## SbB₃N₄ (space group Amm2, orthorhombic)
HSE06 results
calculated band gap: 0.00 eV

## indium telluride InTe (space group R3m, rhombohedral)
HSE06@PBE results
calculated band gap: 0.67 eV
measured: InTe (tetragonal TlSe-type, I4/mcm): band gap 0.4 eV (77 K, scanning tunnelling spectroscopy)

## GeHf₂O₆ (space group C222, orthorhombic), -1% (100) biaxial strain
HSE06 results
calculated band gap: 5.88 eV

## 6H-SiC (space group P63mc), started as P63mc (form 2)
HSE06@PBE results
calculated band gap: 2.93 eV
measured: band gap 3.0 eV (6H, UV-Vis-NIR transmission)

## Ga₃PAs₂ (space group I-4m2, tetragonal), cell parameters taken from Al₃PAs₂
HSE06 results
calculated band gap: 1.74 eV

## cubic GeTe
LDA results
calculated band gap: 0.16 eV
measured: GeTe (R3m): optical gap 0.8 eV (crystalline, approximate absorption edge, probably Burstein-shifted above the true gap)

## CsGeBr₃ (space group Pm-3m, cubic), cell parameters taken from CsSnBr₃
HSE06 results
calculated band gap: 1.83 eV

## BaTiO3 (space group Amm2), -2.4% biaxial strain in the (100) plane
HSE06 results
calculated band gap: 3.55 eV
measured: BaTiO3 (perovskite): band gap 3.2 eV (approximate, undoped)

## intermetallic Li₃In (space group Fm-3m, cubic), +1.5% uniaxial deformation along [110]
PBE results
calculated band gap: 0.00 eV

## calcium hydride CaH₂ (space group Fm-3m, cubic)
r2SCAN results
calculated band gap: 0.50 eV

## GaIn₂AsSb₂ (space group Imm2, orthorhombic), +1.5% uniaxial deformation along [010]
PBE results
calculated band gap: 0.00 eV

## NaSi₂N₃ (space group Cmc2₁, orthorhombic), uniaxial [010] strain of -2.4%, laterally clamped
GLLB-SC results
calculated band gap: 7.20 eV